Calculated properties

Ge$_{3}$Si$_{3}$N$_{8}$ (#146), +1.5% biaxial strain in the (0001) plane by PBEsol -> ε$_{s}$ 11
HgZn3S4 (P3m1), +2% biaxial strain in the (0001) plane by PBEsol (remark: doubtful) -> ε$_{s}$ 12
CaPbMo2O8 (I-4) by PBEsol -> ε$_{s}$ 17
NbNO$_{5}$ (#129) by PBEsol -> ε$_{s}$ 38
boron subarsenide (#166), +2.25% shear strain between [0001] and [11-20] by PBEsol -> ε$_{s}$ 8
NaC$_{9}$H$_{7}$O$_{7}$ (#2), -1.5% uniaxial strain along [001] by PBEsol -> ε$_{s}$ 5
HfPtO4 (I41md) by PBEsol (remark: doubtful) -> ε$_{s}$ 18
NaH6PO6 (P212121), at 5 GPa by PBEsol -> ε$_{s}$ 7
YSeS (#8) by PBEsol -> ε$_{s}$ 13
AlBN$_{2}$ (#156), +1.5% biaxial strain in the (0001) plane, other dimensions held by PBEsol -> ε$_{s}$ 11
Ag$_{2}$KCs$_{3}$P$_{2}$ (#6) by PBEsol (remark: doubtful) -> ε$_{s}$ 13
Fr2NaLiS2 (P-4m2) by PBEsol -> ε$_{s}$ 12
YCuGeS3 (P21/m) by PBEsol (remark: doubtful) -> ε$_{s}$ 20
RTP (TiRbPO$_{5}$) by PBEsol -> ε$_{s}$ 20; vs experiment: static permittivity 13 (orthorhombic, single crystal, effective value)
potassium uranate (#139), +1% biaxial strain in the (100) plane by r2SCAN -> ε$_{s}$ 12
PbCdMg$_{3}$SeTe$_{4}$ (#8) by r2SCAN -> ε$_{s}$ 9
UCdO4 (R-3m) by PBEsol -> ε$_{s}$ 24
Cd$_{2}$Mg$_{2}$CsAs$_{3}$ (#99) by PBEsol (remark: doubtful) -> ε$_{s}$ 19
H-type lanthanum disilicate, -1.6% uniaxial strain along [010] by r2SCAN -> ε$_{s}$ 14
HfSi$_{5}$N$_{8}$ (#216) by PBEsol -> ε$_{s}$ 15
InNa$_{3}$Cl$_{6}$ (#148) by PBEsol -> ε$_{s}$ 7
Cu$_{2}$Na$_{4}$PSb (#38) by PBEsol (remark: doubtful) -> ε$_{s}$ 18
Li$_{2}$CP$_{2}$ (#139) by PBEsol (remark: doubtful) -> ε$_{s}$ 14
zinc blende aluminum arsenide, -1% biaxial strain in the (001) plane by PBEsol -> ε$_{s}$ 11; vs experiment: unstrained AlAs (F-43m): static permittivity 10.06 (300 K, derived from the measured refractive index)